Calculated properties

[HSE] Al2As3In in Imm2, No. 44: computed VBM–CBM gap = 1.89 eV
[r2SCAN+U] BaIrNiO6Rb in R-3m, No. 166: computed VBM–CBM gap = 0.72 eV
[r2SCAN+rVV10] CuNiCoSnS4 in Cm: computed VBM–CBM gap = 0.00 eV
[HSE] vacancy-ordered double perovskite cesium hexaiodoplatinate(IV): computed VBM–CBM gap = 1.15 eV; vs measured: band gap 1.3 eV (powder, experimental gap)
[r2SCAN+U] CuScO3 in R3c: computed VBM–CBM gap = 1.17 eV
[HSE] dipotassium monoxide (K2O) in P-62m, No. 189: computed VBM–CBM gap = 3.42 eV
[r2SCAN+rVV10] O4SeZr in P21/c, No. 14, no spin: computed VBM–CBM gap = 3.90 eV
[HSE] BiFeMnO12Sb2Sr3 in Cc, No. 9: computed VBM–CBM gap = 2.09 eV
[r²SCAN] B4V in Pnnm, No. 58: computed VBM–CBM gap = 0.00 eV
[HSE] NaN3 in R-3m: computed VBM–CBM gap = 5.35 eV
[GW (G0W0 from r2SCAN)] AlN in P42/mnm: computed VBM–CBM gap = 6.00 eV; vs measured: AlN (2H, P63mc): band gap 6.2 eV (direct)
[HSE] K6Ag6BrF23 in Cm: computed VBM–CBM gap = 2.40 eV
[HSE] AuS3Tl2Y in C2/c, No. 15: computed VBM–CBM gap = 0.75 eV
[HSE] MnTi2O6 in P42/mnm: computed VBM–CBM gap = 2.37 eV
[r2SCAN+rVV10] Cu3LaSb2 in P21/m, No. 11: computed VBM–CBM gap = 0.00 eV
[r²SCAN] chlorine(V) fluoride (ClF5) in Cmc21, No. 36: computed VBM–CBM gap = 4.06 eV